Calculated properties

Q: What does PET-MAD-S 1.6 (machine-learned potential) give for ordered Ta$_{0.5}$Nb$_{0.5}$As$_{0.5}$P$_{0.5}$ (No. 44) (+1.5% uniaxial strain parallel to [100])?
A: The V/N is 16.8 Å^3/atom.

Task: estimate the LDA result for rutile WO2 (P42/mnm) (+3% biaxial strain in the (001) plane).
Answer: V/N 11.3 Å^3/atom
As measured, unstrained WO2 (P21/c) has a volume of 11.09 Å³/atom (diffraction).

Q: What does PBEsol give for ferroelectric lithium metaniobate (No. 161) (under biaxial strain of +1.5% in the (11$\bar{2}$0) plane)?
A: The V/N is 10.7 Å^3/atom.
Measurements on unstrained LiNbO3 (R3c) find a volume of 10.55 Å³/atom (diffraction).

Q: What does LDA give for In2AlAs2Sb (P3m1)?
A: The V/N is 27.5 Å^3/atom.

Task: estimate the PBEsol result for In3ScO6 (R3) (-2.25% biaxial strain in the (0001) plane).
Answer: V/N 12.2 Å^3/atom

Task: estimate the PBE result for paraelectric PS$_{3}$Sn (under biaxial strain of +1.5% in the (001) plane).
Answer: V/N 24.6 Å^3/atom
When unstrained PS3Sn (P21/c) is measured, the volume is 22.66 Å³/atom (diffraction).

Q: What does rSCAN give for C$_{2}$N$_{3}$Nb$_{4}$Ti (No. 187)?
A: The V/N is 11.1 Å^3/atom.

Task: estimate the PBEsol+D3 result for In4As3Sb (Amm2) (-3% biaxial strain in the (001) plane).
Answer: V/N 28.9 Å^3/atom

Task: estimate the MEAM (force field) result for CoPd (No. 166) (-1.5% uniaxial strain parallel to [0001]).
Answer: V/N 13.2 Å^3/atom

Q: What does PBE give for As$_{2}$BaO$_{8}$Pb$_{2}$ (No. 1)?
A: The V/N is 16.5 Å^3/atom.

Q: What does r²SCAN+rVV10 give for PbCdTe2 (Cm)?
A: The V/N is 34.3 Å^3/atom.

Q: What does SevenNet-l3i5 (machine-learned potential) give for Bi$_{3}$Eu (No. 123)?
A: The V/N is 31.8 Å^3/atom.

Q: What does PBE give for Al$_{2}$CoLa (No. 65) (under biaxial strain of +3% in the (001) plane)?
A: The V/N is 20.6 Å^3/atom.

Task: estimate the PBE+D3(BJ) result for Al$_{2}$B$_{2}$N$_{3}$Sb (No. 25).
Answer: V/N 13.6 Å^3/atom

Task: estimate the PBEsol result for ordered SnSe$_{0.5}$Te$_{0.5}$ (No. 166).
Answer: V/N 28.6 Å^3/atom

Q: What does PBE+D3(BJ) give for elemental selenium (No. 152) (under biaxial strain of -1.5% in the (0001) plane)?
A: The V/N is 24.0 Å^3/atom.
When unstrained Se (P3221) is measured, the volume is 27.10 Å³/atom (diffraction).